Within DFT-r2SCAN, O3 Sc1 Sm1 (space group No. 73) is found to have a mean atomic volume of 14.1 A^3/atom. As measured, O3 Sc1 Sm1 (Pnma) has a volume of 12.70 Å³/atom (diffraction).

Within DFT-r2SCAN, P2 Te1 Th3 (space group No. 194) is found to have a ρ of 8.94 g/cm^3, an energy relative to the most stable decomposition products of 15 meV/atom, a cohesive energy of 6.08 eV per atom and a Fermi-level density of states of 0.60 per eV per atom.

Within r2SCANh, Ba15 Mg1 O40 Te8 (space group No. 1) is found to have a net magnetic moment μ of 0.00 μB/atom.

Within DFT-r2SCAN, the (11-1) facet of Fe3 Ga3 Mn2 (space group No. 12) is found to have a surface formation energy of 1.41 J m-2.

Co1 Fe1 Sb4 (space group No. 10) was studied in DFT-r2SCAN, where its largest site-resolved magnetic moment equals 1.23 μB, its spontaneous magnetization equals 0.01 T, its modulus of the electron spin polarization P(EF) equals 52 % and its magnetic energy difference ΔE = E_other − EFM (lowest-energy other order) equals -17 meV per magnetic atom.

Within r2SCAN+rVV10, Si1 Te5 Y5 (space group No. 12) is found to have a bulk modulus K of 54 GPa.

The (101) facet of Pt1 Si2 (space group No. 58) was studied in DFT-r2SCAN, where its work function φ equals 4.70 eV.

1T-HfTe2 (space group P-3m1) was studied in DFT-r2SCAN, where its heat of formation equals -0.99 eV per atom.

Ni16 Y2 Zn1 (space group No. 160) was studied in DFT-r2SCAN, where its heat of formation equals -0.19 eV per atom.

Within DFT-r2SCAN, O7 Sc5 (space group No. 12) is found to have a rigidity modulus of 89 GPa and a modulus of elasticity of 224 GPa.

Ag1 Cu1 Mg1 Sn1 Te4 (space group No. 82) was studied in the study of doping limits (r2SCAN+rVV10, against HSE06's band edges), where its E_CBM − E_pin for n-type doping equals 0.38 eV and its E_pin(p-type) − E_VBM equals 0.05 eV.

B1 Ir6 Nb2 (space group No. 225) was studied in DFT-r2SCAN, where its mean atomic volume equals 14.1 A^3/atom.

Ce1 Sb1 Sc1 (space group No. 139) was studied in r2SCAN+rVV10, where its heat of formation equals -0.96 eV per atom.

Within DFT-HSE06, C6 N6 Ni1 Pt1 (space group No. 225) is found to have a theoretical direct band gap of 6.13 eV.

O56 P1 Ti8 V15 (space group No. 146) was studied in DFT-r2SCAN, where its heat of formation equals -2.75 eV per atom.

Mg7 O32 Pb1 Sc16 (space group No. 215) was studied in r2SCAN, at 300 K with vibrations, where its equilibrium volume at 300 K (r2SCAN + phonons) equals 12.37 A^3/atom.

Within DFT-HSE06, MnIn7V8O32 (space group P-1) (remark: the magnetic order is undecided) is found to have a largest site-resolved magnetic moment of 3.32 μB and a spontaneous magnetization of 0.07 T.

O32 Sr23 Y1 Zr4 (space group No. 65) was studied in DFT-r2SCAN, where its mean atomic volume equals 17.3 A^3/atom.

Al3 Co4 Ge1 (space group No. 229) was studied in DFT-r2SCAN, where its largest site-resolved magnetic moment equals 0.76 μB, its spontaneous magnetization equals 0.00 T, its modulus of the electron spin polarization P(EF) equals 0.00 % and its magnetic energy difference ΔE = E_other − EFM (lowest-energy other order) equals -11 meV per magnetic atom.

Within r2SCAN+rVV10, Ag2MgSnTe4 (space group I-42m) is found to have a theoretical band gap of 0.40 eV.

Within DFT-PBEsol, W23Rh48Si (space group Pm) is found to have a theoretical band gap of 0.00 eV.

Within r2SCAN+rVV10, Co1 Er1 Ga1 (space group No. 62) (remark: 4f levels left out) is found to have a theoretical band gap of 0.00 eV.

ordered BeTe0.5Se0.5 (space group No. 122) was studied in DFT-r2SCAN (remark: another defect is cheaper), where its energy cost of the most favourable interchange of two atoms of different species equals 9.15 eV.

ordered Cd0.5Zn0.5S (space group No. 115) was studied in DFT-HSE06, where its theoretical direct band gap equals 2.52 eV, its theoretical band gap with SOC equals 2.50 eV, its ρ equals 4.45 g/cm^3 and its energy relative to the most stable decomposition products equals 18 meV/atom.